## Ni2HfSi2 [I4/mmm], at 15 gigapascals
DFT (PBEsol) results
remark: without LO-TO splitting
highest zone-center phonon: 583 cm-1

## ordered Y3Zn2Al0.5Ga0.5 [C2/m]
HSE06 hybrid DFT results
volume: 23.1 Å³/atom

## orthorhombic germanium monotelluride
r2SCAN+rVV10 results
remark: doubtful: a label or description may not fit the structure that was computed
volume: 27.0 Å³/atom
expt.: GeTe (Fm-3m): volume 26.81 Å³/atom (diffraction)

## LaPdGeN [P4/nmm]
MACE-MPA-0 (machine-learned potential) results
elastic constant C44: 54.42 GPa
Poisson's ratio (Hill average): 0.298
longitudinal speed of sound in a polycrystal: 4.522 km/s
transverse speed of sound in a polycrystal: 2.424 km/s
elastic Debye temperature: 309.5 K

## K2BeGeCl6 [R3]
HSE06 hybrid DFT results
calculated band gap: 5.37 eV

## SnCdNaCsS4 [I-4]
SCAN results
calculated band gap: 2.30 eV

## Ga4Co3Mn [P4/mmm]
MACE-MPA-0 (machine-learned potential) results
remark: without LO-TO splitting
highest zone-center phonon: 226 cm-1

## Cs3O4F [I4/mmm], lattice parameters set to Rb3O4F values
HSE06 hybrid DFT results
density of states within about 0.2 eV of the Fermi level: 0.810 states/eV per atom

## IrLaAs [I41md], (100) biaxial strain, ε = +2%
MN15-L results
density of states within about 0.2 eV of the Fermi level: 0.516 states/eV per atom

## PtHfSr2O6 [C2/m], (001) biaxial strain, ε = +1.5%
SOGGA11-X results
calculated band gap: 5.76 eV

## Ga2La3 [I4/mmm]
DFT (PBEsol) results
volume: 26.8 Å³/atom

## magnesium hexafluorostannate [C2/m]
rev-vdW-DF2 results
remark: doubtful
hole mass (harmonic mean over directions): 4.802 m_e

## LaPtIn3 [I4mm]
r2SCAN meta-GGA results
density: 9.068 g/cm³
mean distance to the nearest neighbour: 2.822 Å
shortest distance from In to its first shell of neighbours: 2.608 Å

## MgZn2P2 [P-3m1]
HSE06 hybrid DFT results
remark: doubtful: it includes the strain energy of another functional's geometry
formation energy: -0.47 eV/atom

## InAl3P3Sb [R3m]
PET-OMAD-S (machine-learned potential) results
lowest optical phonon at the zone centre (negative if imaginary): 43.86 cm⁻¹

## Sn3LaP4 [Pm-3m]
r2SCAN meta-GGA results
remark: doubtful
density of states within about 0.4 eV of the Fermi level: 0.323 states/eV per atom

## NiMoTi4 [P4/mmm]
r2SCAN meta-GGA results
density of states within about 0.4 eV of the Fermi level: 1.336 states/eV per atom

## Lu4O4HF3 [Pm]
SevenNet-l3i5 (machine-learned potential) results
transverse speed of sound in a polycrystal: 2.573 km/s
elastic Debye temperature: 370.5 K

## Hg3Zn2Te5 [I-4m2], +2.4% uniaxial strain along [001]
HSE06 hybrid DFT results
calculated smallest direct gap: 0.590 eV
energy relative to the unstrained cell: 1.901 meV/atom
uniaxial stress, positive in tension: 0.796 GPa

## Sn2SeTe [Pmmn]
SevenNet-l3i5 (machine-learned potential) results
volume: 30.6 Å³/atom

## Al4BaGe2Si [P4/mmm]
DFT (PBEsol) results
density: 4.064 g/cm³
mean distance to the nearest neighbour: 2.693 Å
lattice constant a: 4.341 Å
lattice constant c: 9.077 Å
mean distance from the Al site to its 4 nearest neighbours: 2.578 Å

## SnAu2Ag2 [Cm]
r2SCAN+rVV10 results
density of states within about 0.4 eV of the Fermi level: 0.275 states/eV per atom

## Sr4AgAs [P2/m]
rVV10 results
density: 3.512 g/cm³
mean distance to the nearest neighbour: 3.123 Å
lattice constant a: 7.596 Å
lattice constant b: 4.537 Å
lattice constant c: 7.750 Å
β of the conventional cell: 109.3 °

## YAl2 [I4/mmm]
HSE06 hybrid DFT results
density of states within about 0.2 eV of the Fermi level: 0.610 states/eV per atom
mean Fermi velocity: 6.193 10⁵ m/s